{"compound": "YSc₂Ga₂N₅", "space_group": "R3m", "method": "GGA-PBEsol", "effective mass of electrons [m0]": 0.41}
{"compound": "Ag9InGaBi", "space_group": "P3m1", "method": "AM05", "density of states within about 0.4 eV of the Fermi energy [states/eV per atom]": 0.315}
{"compound": "NbMoS3Se", "space_group": "P3m1", "system": "+2.4% biaxial strain in the (10-10) plane", "method": "rev-vdW-DF2", "computed energy band gap [eV]": 0.00}
{"compound": "ordered GaTe₀.₅Se₀.₅", "system": "2D sheet, biaxial in-plane strain ε = +0.5%", "method": "GGA-PBE", "lowest ω_opt(Γ) (< 0 if imaginary) [1/cm]": 48.11}
{"compound": "VMoN₂", "space_group": "P-3m1", "system": "ε_biax = -3% in the (0001) plane", "method": "GGA-PBEsol", "density of states within about 0.2 eV of the Fermi energy [states/eV per atom]": 0.430, "average Fermi velocity [10⁵ m/s]": 5.474, "strain energy per atom [meV atom⁻¹]": 40.62, "average of the two in-plane principal stresses (tension taken as positive) [GPa]": -25.32}
{"compound": "CsScNb₂O₇", "space_group": "P4/mmm", "method": "r²SCAN", "effective mass of electrons [m0]": 0.51}
{"compound": "Y₂SrTiO₆", "space_group": "R32", "method": "PW91", "remark": "doubtful", "mh* (harmonic average over directions) [m0]": 2.275}
{"compound": "TiV3O8", "space_group": "Immm", "method": "GGA-PBE", "net spin moment [μB per atom]": 0.25}
{"compound": "ordered Al₀.₅Ga₀.₅P₀.₅As₀.₅", "space_group": "Fmm2", "method": "r²SCAN", "remark": "doubtful: it includes the strain energy of another functional's geometry", "ΔE relative to the P-4m2 configuration [meV atom⁻¹]": 0.334}
{"compound": "Sr₃SiSe", "space_group": "P3m1", "method": "GGA-PBE", "lowest ω_opt(Γ) (< 0 if imaginary) [1/cm]": 40.67}
{"compound": "VTa₂NbS₈", "space_group": "Pmmm", "system": "ε_biax = -3% in the (001) plane", "method": "GGA-PBEsol", "density of states within about 0.4 eV of the Fermi energy [states/eV per atom]": 0.557, "electron spin polarization in an energy window around EF [%]": 2.53, "maximum local spin moment [Bohr magnetons]": 0.121, "average of the two in-plane principal stresses (tension taken as positive) [GPa]": -10.14}
{"compound": "dysprosium tantalate", "space_group": "P2/c", "system": "-2% uniaxial deformation along [010]", "method": "GGA-PBEsol", "remark": "not the ground state", "volume per atom [Å³/atom]": 12.1, "expt.": "unstrained DyTaO4 (P2/c): volume = 12.36 Å³/atom (diffraction)"}
{"compound": "TiP-type hafnium phosphide", "space_group": "P6₃/mmc", "method": "GGA-PBEsol", "lowest ω_opt(Γ) (< 0 if imaginary) [1/cm]": 84.90}
{"compound": "KLaHf2O6", "space_group": "Amm2", "method": "MACE-MPA-0 (machine-learned potential)", "lowest ω_opt(Γ) (< 0 if imaginary) [1/cm]": -30.72}
{"compound": "ordered Na₃OCl₀.₅I₀.₅", "space_group": "P4/mmm", "method": "GGA-PBE", "effective mass of electrons [m0]": 0.31}
{"compound": "KYZr2O6", "space_group": "P4/mmm", "method": "SCAN", "effective mass of electrons [m0]": 0.54}